Calculated properties

Task: estimate the DFT-HSE06 result for MgIn2S4 (I-4).
Answer: computed band gap 3.03 eV

Task: estimate the DFT-HSE06 result for Tl2NiMnO6 (R3).
Answer: computed band gap 2.06 eV

Task: estimate the DFT-r2SCAN result for Li3Ge4Br11 (P-1).
Answer: computed band gap 3.01 eV

Q: What does DFT-HSE06 give for Rb2CuPdCl5 (P4/mmm)?
A: The computed band gap is 1.84 eV.

Q: What does GW (G0W0 from r²SCAN) give for Cs2TiN2 (Ibam) (start: r²SCAN)?
A: The computed band gap is 2.17 eV.

Q: What does r²SCAN+rVV10 give for K3Ta3O6(BO3)2 (P-62m)?
A: The computed band gap is 3.26 eV.
Experimentally, it has a band gap of 4.2 eV (powder).

Q: What does DFT-HSE06 give for ordered K0.5Na0.5Cl (Imma)?
A: The computed band gap is 6.35 eV.

Q: What does DFT-r2SCAN give for MgHgZn (P63/mmc)?
A: The computed band gap is 0.00 eV.

Task: estimate the DFT-r2SCAN result for Ni2B (I4/mcm).
Answer: computed band gap 0.00 eV
As measured, Ni2B (I4/mcm) has a band gap of 0 eV (metallic, no gap).

Task: estimate the DFT-HSE06 result for Na4Mg5Se5Cl4 (I4/mmm).
Answer: computed band gap 2.85 eV

Q: What does r²SCAN+rVV10 give for rock-salt ScSe (Fm-3m)?
A: The computed band gap is 0.00 eV.

Q: What does DFT-HSE06 give for BaY2F8 (C2/m)?
A: The computed band gap is 9.50 eV.

Task: estimate the DFT-HSE06 result for Hg2AsOF5 (Pm).
Answer: computed band gap 3.44 eV

Q: What does DFT-r2SCAN give for RaAcPt2 (R-3m)?
A: The computed band gap is 0.00 eV.

Q: What does DFT-HSE06 give for CaBiBr2 (R-3m)?
A: The computed band gap is 1.10 eV.

Q: What does DFT-HSE06 give for Ca2Pb7F18 (P4_2/mnm)?
A: The computed band gap is 5.94 eV.